We ran DFT (LDA) on rutile GeO2 in P42/mnm (remark: doubtful: it includes the strain energy of another functional's geometry) and found that its E_f is -1.9 eV/atom. When it is measured, the formation enthalpy is -580.1 kJ/mol (298.15 K). When a neutral Mn monovacancy in a sheet of H2MnO2 (35 atoms per supercell) is calculated with r2SCAN+rVV10 (remark: not the ground state), the ionisation energy is 3.1 eV. When an isolated sheet of Sb2SeTe2 in No. 160 (1 layer thick) is calculated with DFT-r2SCAN (remark: doubtful), the electron affinity (EA) is 4.6 eV. When an isolated sheet of beta-BrHfN in No. 166 (number of layers: 3) is calculated with HSEsol, the electron affinity (EA) is 4.1 eV. We ran DFT (LDA) on GaBNAs in Pmn21 (remark: doubtful: it includes the strain energy of another functional's geometry) and found that its E_f is -0.4 eV/atom. We ran DFT (LDA) on a neutral Ti interstitial in TiAg in P4/nmm (32-atom cell, Ag-rich) and found that its defect formation energy is 3.9 eV. When the (110) face of FeGa2Pt in No. 123 (4.2-Å-thick slab) is calculated with SevenNet-0 (machine-learned potential), the surface energy is 1.0 J m⁻². When CoNiRu2 in No. 47 is calculated with DFT-PBEsol, the volume per atom is 12 Å3/atom. When the (001) face of HfO2 in No. 61 (5.0-Å-thick slab) is calculated with vdW-DF-cx (remark: doubtful: it includes the strain energy of another functional's geometry), the surface energy is 1.9 J m⁻². When the (10-10) face of wurtzite MgS (10.5-Å-thick slab) is calculated with WC, the ionisation energy is 6.4 eV. When a Ba-on-Rb substitution in ordered Cs0.75Rb0.25F in No. 221 (1-in-4 replacement) is calculated with DFT-PBEsol, the a-axis length is 5.953 Å, the average bond length at the dopant site (6 nearest neighbors) is 2.594 Å and the change in average atomic volume is 3.549 %. We ran rev-vdW-DF2 on a sheet of CrOCl in Pmmn (1 layer) and found that its cleaving energy is 0.2 J m⁻². When a S-on-C substitution in CNb in No. 139 (doped with 12.5% sulfur and biaxially strained by +1.6% in the (001) plane) is calculated with DFT-PBE, the DOS near EF (about ±0.4 eV) is 0.312 states/eV per atom. When CaF6Sr2 in No. 164 is calculated with DFT-HSE06, the calculated width of the largest electronic gap close to EF is 9.334 eV and the calculated energy gap between occupied and unoccupied states is 9.334 eV. We ran r2SCAN+rVV10 on a Te-on-Sb substitution in AgMgSb in No. 119 (1-in-8 doping, with +1.2% equibiaxial strain parallel to (001)) and found that its DOS near EF (about ±0.4 eV) is 0.138 states/eV per atom. When ordered Hf0.5ZrTi0.5N in No. 38 is calculated with DFT-PBEsol, the min. optical phonon freq. at Γ (imag. as negative) is 47.49 cm^-1.